First-principles data

When the Sb_Ti defect in Ba3HfTi2O9 (P-3m1) (1-in-6 replacement) is calculated with r2SCAN, the calculated widest band gap in the vicinity of the Fermi level is 2.809 eV and the calculated HOMO-LUMO gap is 0.000 eV.
We ran HSE06 on the Na_Te defect in α-TeO2 (P41212) (25% Na doping) (remark: doubtful: a missing or small moment may come from starting with too little spin, or none) and found that its calculated widest band gap in the vicinity of the Fermi level is 1.881 eV and its calculated HOMO-LUMO gap is 0.000 eV. Experiment gives undoped TeO2 (P41212) a band gap of 3.58 eV (powder, 295 K, diffuse reflectance).
We ran HISS on the Sb_Ge defect in natisite-type Na2TiGeO5 (1-in-4 replacement) and found that its calculated widest band gap in the vicinity of the Fermi level is 3.636 eV, its calculated HOMO-LUMO gap is 1.626 eV, its net magnetic moment of the simulation cell (spin only) is 1 μ_B and its largest atomic spin magnetic moment is 0.139 μ_B.
When LiF2H (R-3m) is calculated with mBEEF, the calculated widest band gap in the vicinity of the Fermi level is 9.487 eV and the calculated HOMO-LUMO gap is 9.487 eV.
When the Re_Li defect in α-Li2O (2.5% Re doping) is calculated with PBEsol (remark: doubtful), the calculated widest band gap in the vicinity of the Fermi level is 1.443 eV. Experiment gives undoped Li2O (Fm-3m) a band gap of 8.0 eV (single crystal).
When the V_O[0] defect in alpha-UOF4 (36-atom supercell) is calculated with r2SCAN, the calculated widest band gap in the vicinity of the Fermi level is 1.427 eV and the calculated HOMO-LUMO gap is 0.000 eV.
When Sr3CaS4 (P4/mmm) is calculated with HSE06, the calculated widest band gap in the vicinity of the Fermi level is 3.440 eV and the calculated HOMO-LUMO gap is 3.440 eV.
When Bi substituting for Hg in MgCdHg2Se4 (I-42m) (10% Bi) is calculated with r2SCAN, the calculated widest band gap in the vicinity of the Fermi level is 0.858 eV and the calculated HOMO-LUMO gap is 0.000 eV.
We ran HSE06 on BaMgS2O8 (R-3) and found that its calculated widest band gap in the vicinity of the Fermi level is 8.160 eV and its calculated HOMO-LUMO gap is 8.160 eV.
When the Se_O defect (site 1 of 2) in CdTlN3O6 (R3) (16.7% Se doping) is calculated with r2SCANh, the calculated widest band gap in the vicinity of the Fermi level is 2.014 eV and the calculated HOMO-LUMO gap is 2.014 eV.
When CaLa2O4 (Fd-3m) is calculated with r2SCAN50, the calculated widest band gap in the vicinity of the Fermi level is 8.428 eV and the calculated HOMO-LUMO gap is 8.428 eV.
When the Be_Zn defect in ZnAl2O4 spinel (1-in-8 replacement) is calculated with HSE06, the calculated widest band gap in the vicinity of the Fermi level is 6.190 eV and the calculated HOMO-LUMO gap is 6.190 eV.